Calculated properties

formula & space group & system & method & remark & result & expt. \\
\hline
Ti3W3Au2 & R32 & - & PBEsol & - & wavenumber of the lowest-lying optical phonon at the Brillouin zone centre (negative if imaginary) 68.33 cm⁻¹ & - \\
Zn4SeS2Te & I-4 & - & PBEsol & - & average volume per atom 21.9 A^3/atom & - \\
SrH$_{4}$O$_{2}$Cl$_{2}$ & C2/m, monoclinic & - & PBEsol & - & highest Γ-point phonon frequency of the simulation cell 3416 cm⁻¹ & - \\
TiWCu & P4/nmm & - & WC & - & DOS near E$_{F}$ (about ±0.2 eV) 0.520 states/eV per atom & - \\
BaMgAl & I4/mmm, tetragonal & -1% uniaxial strain along [110] & PET-OMAD-S (machine-learned potential) & - & wavenumber of the lowest-lying optical phonon at the Brillouin zone centre (negative if imaginary) 63.63 cm⁻¹ & - \\
kotulskite (palladium monotelluride) & P6$_{3}$/mmc, hexagonal & -2.25% uniaxial strain along [0001], other dimensions held & LDA & - & DOS near E$_{F}$ (about ±0.2 eV) 0.515 states/eV per atom; average Fermi velocity 5.866 10⁵ m/s & - \\
Ca2Al3Ge & P-6m2 & - & optB86b-vdW & - & DOS near E$_{F}$ (about ±0.2 eV) 0.480 states/eV per atom & - \\
Ba$_{2}$SH$_{2}$ & I4/mmm, tetragonal & - & PBEsol & - & highest Γ-point phonon frequency of the simulation cell 895.8 cm⁻¹ & - \\
Sn$_{2}$SiGe$_{2}$ & R3m, rhombohedral & at 2 GPa & r2SCAN & - & DOS near E$_{F}$ (about ±0.2 eV) 0.086 states/eV per atom & - \\
Ga4AlBN6 & R3 & - & DD-PBE0+SOC & - & calculated E$_{g}$^dir 4.353 eV & - \\
V5Ru3 & Cmmm & - & r2SCAN & - & formation energy per atom -0.37 eV/atom & - \\
BaTaO$_{3}$ & P4/mmm, tetragonal & - & HISS+SOC & - & average volume per atom 13.5 A^3/atom & - \\
HfZr$_{2}$SSe$_{5}$ & P3m1, trigonal & - & r2SCAN & - & electron effective mass 0.52 m0 & - \\
K$_{2}$NaIrH$_{6}$ & Fm-3m, cubic & -0.8% biaxial strain in the (110) plane & OFR2 & - & E$_{strain}$ 0.567 meV atom⁻¹; average in-plane stress (tensile positive) -0.622 GPa & - \\
BaCaAg$_{2}$Te$_{2}$F$_{2}$ & P4mm, tetragonal & at 2 GPa & PET-OMat-S (machine-learned potential) & - & average volume per atom 22.7 A^3/atom & - \\
GaAlBN$_{3}$ & Imm2, orthorhombic & - & PBEsol & - & calculated E$_{g}$^dir 3.316 eV & - \\
RhNi$_{2}$Zn$_{3}$ & P4/mmm, tetragonal & - & LDA & - & DOS near E$_{F}$ (about ±0.2 eV) 0.358 states/eV per atom & - \\
hexagonal InNb4SiC2 & No. 187 & same cell size and shape as Nb4InGaC2 & r2SCAN & - & calculated band-gap energy 0.00 eV & - \\
Al$_{4}$P$_{3}$Sb & R3m, rhombohedral & +2.4% uniaxial strain along [0001] & SOGGA & - & average volume per atom 22.5 A^3/atom & - \\
CdZnO$_{2}$ & Pmn2$_{1}$, orthorhombic & - & HSE06 & - & calculated band-gap energy 1.61 eV & - \\
Pd$_{2}$InGa & P4/mmm, tetragonal & - & MACE-MPA-0 (machine-learned potential) & - & average volume per atom 16.4 A^3/atom & - \\
SnSi$_{7}$ & P-4m2, tetragonal & - & rSCAN & - & average volume per atom 21.7 A^3/atom & - \\
Ra$_{4}$Sr$_{2}$Se$_{5}$S & C2/m, monoclinic & - & optB88-vdW & doubtful: it includes the strain energy of another functional's geometry & formation energy per atom -2.09 eV/atom & - \\
CdZn$_{2}$STe$_{2}$ & C222, orthorhombic & - & LDA & doubtful: it includes the strain energy of another functional's geometry & formation energy per atom -0.33 eV/atom & - \\
NbAl & P2$_{1}$/m, monoclinic & - & PET-OMAD-S (machine-learned potential) & - & average volume per atom 16.4 A^3/atom & - \\
Al$_{5}$P$_{3}$As$_{2}$ & C2, monoclinic & - & r2SCAN & without LO-TO splitting & highest optical phonon frequency at Γ 431 cm⁻¹ & - \\
2H-barium nickelate & - & -2% uniaxial strain along [0001] & r2SCAN+rVV10 & - & calculated band-gap energy 1.68 eV & - \\
Cd3Hg2Se5 & I-4m2 & - & PBEsol & - & wavenumber of the lowest-lying optical phonon at the Brillouin zone centre (negative if imaginary) 20.95 cm⁻¹ & - \\
PdGeSe4 & P2/m & - & LDA+SOC & - & DOS near E$_{F}$ (about ±0.2 eV) 0.229 states/eV per atom & - \\
NaLiTe & P4$_{2}$/mmc, tetragonal & - & r2SCAN & - & average volume per atom 28.0 A^3/atom & NaLiTe (Pnma): volume = 25.07 Å³/atom (diffraction) \\
LiCuGa2Se4 & I-4 & +1.5% uniaxial strain along [110], other dimensions held & PBEsol & doubtful & average ε$_{∞}$ 8.501; direction-averaged n(0) 2.916 & - \\
Ba$_{3}$OS$_{2}$ & P-3m1, trigonal & +2.4% uniaxial strain along [1-100] & B1WC & - & calculated band-gap energy 3.00 eV & - \\